## intermetallic IrCoNiCu in Pmm2, (110) face, 8.5 Å thick
DFT-PBE results
mean nearest-neighbour (NN) spacing: 2.519 angstrom
film thickness (nucleus to nucleus): 6.551 angstrom
minimum atomic pair distance r$_{min}$: 2.497 angstrom

## InSbTe$_3$, Bi$_{Te}$ (next to 3 In and 3 Sb) in a sheet, substituted fraction x = 1/12
DFT-PBE results
WF: 4.97 eV

## In2SbP in P-4m2
B3PW91 results
remark: doubtful: the run may have ended in a false, metastable or unconverged electronic or spin state
theoretical VBM–CBM gap: 0.00 eV

## MnCoB$_2$ (manganese cobalt boride) in Pmc2$_1$
DFT-PBEsol results
mean Mn–neighbor distance (7 nearest neighbors): 2.129 angstrom

## Sn$_2$Ge$_4$Se$_3$Te$_3$ in Cm
HSE06@PBE results
theoretical minimum vertical band gap: 0.457 eV

## CdZn3O4 in P3m1, neutral Zn vacancy (site 1 of 3), 32-atom cell, from the pure elements
SevenNet-0 (machine-learned potential) results
defect formation energy: 5.02 eV

## Hf2ZrVN4 in Cmmm
hybrid DFT (HSE06) results
total magnetic moment per atom: 0.23 Bohr magnetons per atom

## intermetallic Co$_2$PdNi in R$\bar{3}$m, (11$\bar{2}$0) face, 5.1 Å thick
DFT-PBEsol results
surface energy per unit area: 2.32 J m-2

## GeSb$_2$Se$_4$ in R3m
r²SCAN+rVV10 results
remark: doubtful: it includes the strain energy of another functional's geometry
formation energy per atom: -0.23 eV atom⁻¹

## NbMoCN in P63mc, (11-20) surface, 4.4 Å film
DFT-PBE results
mean nearest-neighbour (NN) spacing: 2.069 angstrom
film thickness (nucleus to nucleus): 2.811 angstrom
minimum atomic pair distance r$_{min}$: 1.986 angstrom

## AgCuIn4 in I422, Mg substituting for Ag, 1 in 4
PW91 results
remark: doubtful: it includes the strain energy of another functional's geometry
substitutional energy: -0.02 eV

## GaBAl2As2Sb2 in Cm, (010) surface, 10.0 Å film
DFT-PBEsol results
mean nearest-neighbour (NN) spacing: 2.310 angstrom
film thickness (nucleus to nucleus): 9.120 angstrom
minimum atomic pair distance r$_{min}$: 2.028 angstrom

## tungsten disulfide in P6$_3$/mmc, nanosheet, N = 3 layers
rev-vdW-DF2 results
electron band mass: 0.59 m_e

## tetragonal hafnia, (100) face, 8.8 Å thick
DFT (r2SCAN) results
ionization potential: 5.29 eV

## intermetallic Mn$_3$Sn in P6$_3$/mmc, (0001) face, 8.5 Å thick
DFT (r2SCAN) results
average DOS within approximately ±0.2 eV of the Fermi level: 0.894 states/eV per atom
spin polarization near E$_F$: -43.35 %
highest spin moment of any atom: 3.599 Bohr magnetons

## Ga$_2$Al$_2$P$_3$Cl$_3$, (100) thin film, ~10 Å thick, indexed on the ordered crystal's axes
DFT-PBEsol results
CBM depth below vacuum: 4.21 eV

## chalcopyrite copper gallium telluride, (110) face, 8.6 Å thick
DFT-PBEsol results
ionization potential: 4.82 eV

## TaSi2, (0001) film, about 9 Å thick, with As for the outermost Si
DFT-PBEsol results
WF: 4.48 eV

## HfMoSi (hafnium molybdenum silicide) in Pnma, (001) face, 16.4 Å thick
DFT-PBE results
surface energy per unit area: 2.40 J m-2

## K$_4$Zn$_3$CdO$_6$ (potassium zinc cadmium oxide) in P1
DFT-PBE results
remark: doubtful: it includes the strain energy of another functional's geometry
mixing energy relative to K$_2$Cd$_2$O$_3$ and K$_2$Zn$_2$O$_3$ in the P21/c structure: 2.902 meV atom⁻¹

## SnPtS$_4$ (tin platinum sulfide) in P2/m
WC results
directional harmonic mean hole mass ⟨1/m$_h$*⟩⁻¹: 0.424 m_e

## LiCl in P63mc, (10-10) surface, 13.6 Å film
DFT (r2SCAN) results
ionization potential: 7.83 eV

## ZnCd2Hg3S3Te3 in Cm, neutral Te-on-Hg antisite (site 1 of 2), 36-atom cell
r²SCAN+D4 results
net spin magnetic moment per cell: 0.000 Bohr magnetons
highest spin moment of any atom: 0.000 Bohr magnetons

## α-sodium disulfide, Cl$_{S}$ (site 2 of 2), 16.7% Cl doping
DFT-PBEsol results
a-axis lattice constant: 7.478 angstrom
c: 5.497 angstrom
⟨d$_{NN}$⟩ at the dopant site: 2.748 angstrom
relative change in mean atomic volume: 1.319 %

## In$_3$GaSc$_2$N$_6$ (indium gallium scandium nitride) in Cm
MACE-MPA-0 (machine-learned potential) results
incompressibility: 119 GPa

## intermetallic Au$_2$InSnBi$_2$ in R3m, (11$\bar{2}$0) face, 9.4 Å thick
DFT-PBEsol results
mean nearest-neighbour (NN) spacing: 2.864 angstrom
film thickness (nucleus to nucleus): 7.364 angstrom
minimum atomic pair distance r$_{min}$: 2.768 angstrom

## MgCu2-type CaAl$_2$, Ge$_{Al}$, substituted fraction x = 1/16
DFT-PBEsol results
substitutional energy: -0.32 eV

## LiBO2 in I-42d, (110) surface, 7.4 Å film
HSE06@PBE results
theoretical VBM–CBM gap: 7.05 eV
experimental value: bulk LiBO2 (P21/c): optical gap = 7.56 eV (vacuum-UV transmission cutoff)

## alpha-SnO in P4/nmm, sheet, 1 layer
PBEsol+D3 results
ionization potential: 5.27 eV
experimental value: SnO (P4/nmm): ionisation energy = 4.65 eV (film, p-type, measured in air, photoelectron spectroscopy in air)

## TaMoSe4 in P-6m2, Bi substituting for Se (next to 3 Ta), 1 in 16
DFT (r2SCAN) results
average DOS within approximately ±0.4 eV of the Fermi level: 0.275 states/eV per atom

## Cs3OCl in Pnma
DFT-PBE results
formation energy per atom: -1.40 eV atom⁻¹

## intermetallic Mg$_2$CuAg$_3$ in R$\bar{3}$m
DFT (LDA) results
remark: doubtful: the cell and its end members may not have kept one structure
mixing energy relative to MgCu$_2$ and MgAg$_2$ in the Fd$\bar{3}$m structure: 13.45 meV atom⁻¹